Simulation summary

| Compound | Space group | System | Method | Remark | Result | lab value |
|---|---|---|---|---|---|---|
| InSiTe3 | P-31m, trigonal | +2.4% (0001) biaxial strain, out-of-plane dimension fixed | HSE06+D3 | - | calculated band gap Eg 1.04 eV | - |
| LiZnPO4 | I-4 | +0.5% uniaxial strain along [100] | r²SCAN+D3(BJ)-ATM | - | relative permittivity εr (electronic contribution, averaged over directions) 2.594; zero-frequency electronic refractive index (directional average) 1.611 | - |
| rock-salt zinc(II) oxide | Fm-3m, cubic | uniaxial [001] strain of -1% | rigid-ion Morse (force field) | without LO-TO splitting | highest-frequency Γ mode without LO–TO splitting 373 1/cm | ZnO (P63mc): highest zone-centre phonon = 552 cm⁻¹ (the silent B1 mode, at 10 K, by inelastic neutron scattering, on a single crystal) |
| NaRhS2 | P-3m1 | +2% uniaxial strain along [11-20] | r²SCAN | - | volume per atom 17.9 Å³/atom | - |
| GaIn2Y2N5 | R-3m, rhombohedral | biaxial ε∥ = -2.25%, (10-10) plane | r²SCAN+SOC | - | calculated smallest valence-to-conduction band gap at the same k-point 1.942 eV | - |
| Ca2SrO3 | P-3m1, trigonal | - | r²SCAN | - | volume per atom 14.9 Å³/atom | - |
| Hf4CN3 | P-3m1, trigonal | - | r²SCAN+SOC | - | volume per atom 11.8 Å³/atom | - |
| Rb2PtSe2 | Immm | - | HLE16 | - | relative permittivity εr (electronic contribution, averaged over directions) 4.862; zero-frequency electronic refractive index (directional average) 2.205 | - |
| ditungsten nitride | P63/mmc, hexagonal | - | GGA-PBEsol | - | volume per atom 12.0 Å³/atom | - |
| Ga2Zn2S5 | P-3m1, trigonal | - | r²SCAN+D3(BJ) | - | hole effective mass (harmonic mean over directions) 0.726 m₀ | - |
| potassium peroxydicarbonate | R-3c, rhombohedral | - | GGA-PBEsol | - | bulk modulus B 18 GPa | - |
| Sn2Au | Pnnm, orthorhombic | +4.5% (010) biaxial strain, out-of-plane dimension fixed | HSE | - | wavenumber of the lowest-lying optical phonon at the Brillouin zone centre (negative if imaginary) 40.95 1/cm | - |
| ZrPd2Cd | Fm-3m | - | PET-OMAD-S (machine-learned potential) | - | formation energy -0.63 eV/atom | - |
| KAgZn3S2O2 | Cm | - | HSE | - | D_calc 4.701 g/cc; average nearest-neighbour interatomic distance 2.196 Å; lattice parameter along the a axis 12.05 Å; lattice parameter b 3.852 Å; c-axis length 8.769 Å; conventional-cell β 130.4 deg | - |
| ZrTeS4 | P2/m | +3.6% shear strain between [100] and [010] | PET-OMat-S+D3(BJ) (machine-learned potential) | without LO-TO splitting | highest-frequency Γ mode without LO–TO splitting 312 1/cm | - |
| zincblende magnesium selenide | - | at 1 GPa | PET-OMAD-S (machine-learned potential) | - | bulk modulus B 49 GPa | MgSe (Fm-3m): bulk modulus = 62.8 GPa (powder, energy-dispersive X-ray diffraction under pressure) |
| Sc4SnN2S | P-6m2 | - | r²SCAN | - | lattice parameter along the a axis 3.329 Å; c-axis length 13.06 Å; D_calc 4.753 g/cc; average nearest-neighbour interatomic distance 2.402 Å | - |
| GaCsGeBrCl5 | P1, triclinic | - | GGA-PBEsol | - | VRH shear modulus G 5.04 GPa; Young's modulus (Voigt–Reuss–Hill average) 13.60 GPa; ν_VRH 0.348; longitudinal wave speed cL in a polycrystal 2.670 km/s; S-wave velocity of the polycrystalline material 1.289 km/s | - |
| LaCaBa2Sb2 | P-4m2, tetragonal | - | r²SCAN-L | doubtful: the average over energy may be far from the value at the Fermi level itself, and can even change the other way | N(E) within ~0.2 eV of EF 1.489 states/eV per atom | - |
| PbCdGeO4 | Pmc21, orthorhombic | - | SCAN+rVV10 | - | N(E) within ~0.4 eV of EF 0.103 states/eV per atom | - |
| ordered In0.2Al0.8As0.4Sb0.6 | Cm, monoclinic | uniaxial [010] strain of +1% | PET-OMAD-S+D3(BJ) (machine-learned potential) | - | wavenumber of the lowest-lying optical phonon at the Brillouin zone centre (negative if imaginary) 38.94 1/cm | - |
| Cu2TaTi | Pmmm, orthorhombic | constrained to the TiTaAl2 lattice | DFT-LDA | - | calculated band gap Eg 0.00 eV | - |
| LaSeCl | Pmmn | - | rVV10 | - | hole effective mass (harmonic mean over directions) 0.686 m₀ | - |
| AlGa2ScO6 | C2/m, monoclinic | - | HSE06+BSE | - | n(589 nm) with excitonic effects 2.063 | - |